Computed values

| compound | space group | system | experimental value | method | remark | result |
|---|---|---|---|---|---|---|
| Ta3RhFe2Al3 | P-62m, no. 189 | keeping the Hf3RhFe2Al3 lattice | - | optPBE-vdW | - | net magnetic moment μ 0.1 Bohr magnetons per atom |
| C10H8Cl2F2N2Pt | P-1 | at 0.5 GPa | C10H8Cl2F2N2Pt (P-1): a = 6.956, b = 7.019, c = 7.63 Å (150 K, diffraction structure determination, on the paper's own axes) | r²SCAN+D3(BJ) | - | lattice parameter a 6.653 Å; unit-cell parameter b 6.971 Å; c 7.441 Å; mass per unit volume 2.744 g/cm³; avg. NN distance rNN 1.277 Å; smallest first-neighbour distance of platinum 2.008 Å |
| trigonal Se | P3_121, no. 152 | ε_[11-20] = +3%, uniaxial | unstrained Se (grey, P3121): density 4810 kg/m³, or 4.81 g/cm³; unstrained Se (hexagonal, P3121): a = 4.364, c = 4.959 Å (299 K, X-ray diffraction) | r²SCAN+D3(BJ) | - | c 5.003 Å; mass per unit volume 4.797 g/cm³; avg. NN distance rNN 2.381 Å; smallest first-neighbour distance of selenium 2.381 Å; longest center-to-vertex distance in the Se coordination polyhedron 2.382 Å; mean ε_trans -0.883 % |
| C3H5N9 | P-1 | at 1.5 GPa | C3H5N9 (P-1) at ambient pressure: volume 9.92 Å³/atom (150 K, diffraction) | rVV10 | - | cell volume per atom 9 Å³/atom |
| Mg4ZrTaFe2Rh8 | I4/mmm, no. 139 | - | - | LDA | doubtful: the average over energy may be far from the value at the Fermi level itself, and can even change the other way | DOS near EF (about ±0.4 eV) 0.573 states/eV per atom; spin polarization P close to the Fermi level -50.56 % |
| Nb2Mo5 | C2/m | - | - | HSE06 | - | θD from elastic constants 447.4 K |
| Ti6NiBi2 | P-62m, no. 189 | - | - | r²SCAN | - | elastic stiffness constant C33 157.9 GPa; elastic stiffness constant C44 73.95 GPa; isotropic Poisson ratio (VRH) 0.276; speed of sound (longitudinal, polycrystalline) 5.029 km/s; transverse elastic wave velocity in the polycrystal 2.797 km/s; θD from elastic constants 352.0 K |
| chalcopyrite AgAlS2 | I-42d, no. 122 | +2% equibiaxial strain in (100), other strain components zero | unstrained AgAlS2 (chalcopyrite, I-42d): band gap 3.13 eV | SCAN | - | calculated Eg^dir 2.326 eV |
| NiMnSb2O8 | Cmmm, no. 65 | - | - | LDA | - | net magnetic moment μ 0.4 Bohr magnetons per atom |
| FrAgSnCl2F4 | C2, no. 5 | ε_biax = +0.8% in the (001) plane | - | HSE06 | - | CBM effective mass 0.58 mₑ |
| ordered In0.5Al0.5P0.5As0.5 | P3m1, no. 156 | uniaxially strained by +3% along [1-100], zero transverse strain | - | PBEsol | - | calculated VBM–CBM gap 0.6 eV |
| Ba3Li3CdAu4 | Cm | - | - | r²SCAN | - | formation energy from the elements -0.6 eV/atom |